Compound & Symmetry & Case & experiment & Functional & Mean atomic volume [A^3/atom] \\
\hline
CdSe & C2/m & no spin & CdSe (P63mc): volume 28.05 Å³/atom (diffraction) & hybrid DFT (HSE06) & 23.1 \\
SrAl2S4 & Cccm & - & - & HSEsol & 22.8 \\
Cs3Ta2As4O12I & R-3 & - & - & DFT (r2SCAN) & 21.3 \\
pyrochlore Y2Ti2O7 & - & - & volume 11.70 Å³/atom (293 K, diffraction) & hybrid DFT (HSE06) & 11.6 \\
MnTa12Mo11O48 & Fmmm & - & - & r2SCAN+U & 11.9 \\
Co3Ga2Sb & P4/nmm & - & - & DFT (r2SCAN) & 15.2 \\
La2Ti2SiO9 & C2/m & - & volume 12.42 Å³/atom (diffraction) & DFT (r2SCAN) & 12.5 \\
WNi6Sb & P-3m1 & - & - & DFT (r2SCAN) & 12.1 \\
Ca4TiSn3O12 & R3c & - & - & DFT (r2SCAN) & 12.3 \\
ZnIn2GeN4 & Pmn21 & - & - & DFT (r2SCAN) & 13.4 \\
MnNb35N18 & Cm & - & - & DFT (PBEsol) & 13.1 \\
Sc2Re3Al & P6_3/mmc & - & - & DFT (r2SCAN) & 17.0 \\
Ni4Ga3Ge4 & R3m & - & - & DFT-LDA & 13.9 \\
Cs2InBTe5 & P-1 & - & - & r2SCAN+rVV10 & 39.1 \\
CsSi3P2 & Cmc2_1 & - & - & r2SCAN+rVV10 & 24.2 \\
CrSi2-type NbGe2 & - & - & - & revTPSS & 15.8 \\
Cu2SnTe3 & Imm2 & - & - & r2SCAN+rVV10 & 28.2 \\
Na2GeO3 & C2/m & - & Na2GeO3 (Cmc21): volume 13.83 Å³/atom (diffraction) & DFT (r2SCAN) & 10.4 \\
Sr2IrGa3 & P-6m2 & - & - & DFT (r2SCAN) & 24.7 \\
Mg4Sn11Te16 & P4/mmm & - & - & r2SCAN+rVV10 & 30.7 \\
Hg2Nb2O7 & Fd-3m & - & - & DFT (PBEsol) & 13.0 \\
Li4BaZn & P-6m2 & - & - & DFT (r2SCAN) & 25.8 \\
GdZr7O15F & P1 & - & - & PBE0 & 12.0 \\
Lu2O2Te & Amm2 & - & - & DFT (r2SCAN) & 19.2 \\
Zn6In2AlAs3Se6 & Imm2 & - & - & DFT (r2SCAN) & 24.1 \\
Ta2W9N18 & P-62m & - & - & DFT (r2SCAN) & 10.7 \\
NaBa3CuTe4 & R3m & - & - & DFT (r2SCAN) & 38.2 \\
beta-MgMoO4 & C2/m & - & volume 13.23 Å³/atom (293 K, diffraction) & r2SCANh & 13.3 \\
Cs2BaSc9Hf6N18 & P-31m & - & - & DFT (r2SCAN) & 13.1 \\
CsScO2 & P21/m & - & - & r2SCAN+rVV10 & 16.7 \\
PbHfO3 & Pbam & - & volume 13.97 Å³/atom (diffraction) & r2SCAN+rVV10 & 13.9 \\
PtTi2O6 & Pnma & - & - & r2SCAN+U & 11.6 \\